Computed values

| crystal | space group | system | method | remark | result | experiment |
|---|---|---|---|---|---|---|
| spinel nickel germanate | - | under biaxial strain of -1.6% in the (001) plane | GGA-PBEsol | doubtful | average electron effective mass 0.80 m_0 | - |
| Al4P2AsSb | Pmm2 | - | GGA-PBE | - | calculated density 3.224 g/cc; mean distance to the closest neighbouring atom 2.461 Å; lattice parameter a 4.058 Å; unit-cell edge length b 4.059 Å; lattice parameter c 11.46 Å; avg. NN distance at the Al site (4 neighbors) 2.486 Å | - |
| Sn3Te2 | P21/m | - | RPBE | - | D(E) averaged from about 0.2 eV below to about 0.2 eV above EF 0.339 states/eV per atom | - |
| Pb3ZrHf2O9 | P4/mmm | - | GGA-PBE | - | calculated E_gap 2.42 eV | - |
| Ba3ZrTi2O9 | Amm2 | -3% uniaxial strain along [100], other dimensions held | GGA-PBE | - | mean distance to the closest neighbouring atom 2.111 Å; d_min(Zr–first shell) 2.006 Å; first-shell Zr bond distance (max.) 2.236 Å | - |
| ordered In0.5Ga0.25Al0.25N | P3m1 | +1.6% equibiaxial strain in (0001), other strain components zero | GGA-PBEsol | - | hole effective mass (harmonic mean over directions) 0.245 m_0; E(ε) − E(0) 7.087 meV/atom; ⟨σ∥⟩ (tension positive) 5.428 GPa | - |
| Na3BiO4 | Cmmm | -0.8% biaxial strain in the (001) plane | HSE06@PBE | - | calculated E_gap 2.36 eV | unstrained Na3BiO4 (monoclinic, P2/c): band gap = 2.61 eV (powder) |
| ZrTa2N3 | I4/mmm | - | optB88-vdW | - | D(E) averaged from about 0.2 eV below to about 0.2 eV above EF 0.401 states/eV per atom | - |
| PbAl2ZrO6 | P4/mmm | under 12 GPa | GGA-PBEsol | - | lattice parameter a 3.633 Å; lattice parameter c 7.329 Å; calculated density 7.696 g/cc; mean distance to the closest neighbouring atom 1.958 Å; d_min(Pb–first shell) 2.569 Å; first-shell Pb bond distance (max.) 2.767 Å | - |
| K2CuSbCl6 | Fm-3m | - | PET-OMat-S (machine-learned potential) | - | V/N 27.6 Å³/atom | - |
| TiIrPb | P-62m | under 2 GPa | GGA-PBEsol | - | V/N 18.3 Å³/atom | - |
| bismuth oxyselenide | I4/mmm | - | WC | - | frequency of the lowest Γ-point optical mode (negative values denote imaginary frequencies) 52.83 cm⁻¹ | - |
| Al2AsBi | P3m1 | on the lattice of Al2AsSb | r²SCAN | - | C33 140.4 GPa; C44 25.60 GPa; νH 0.292; polycrystalline longitudinal sound velocity 4.562 km s⁻¹; isotropic aggregate VS 2.474 km s⁻¹; Debye temperature ΘD from the average sound velocity 277.1 K | - |
| Pb2SnS2Se | Imm2 | - | r²SCAN | - | V/N 26.7 Å³/atom | - |
| TaSSe | P-6m2 | - | HSE03 | - | calculated E_gap 0.00 eV | TaSSe (1T, P-3m1): band gap = 0 eV (a metal, no gap) |
| titanium dioxide | I41/amd | with the lattice vectors of HfO2 | GW (G0W0 from PBE) | - | calculated Eg (direct) 3.254 eV | unstrained TiO2 (anatase, I41/amd): smallest direct gap = 3.98 eV (experiment quoted from earlier work) |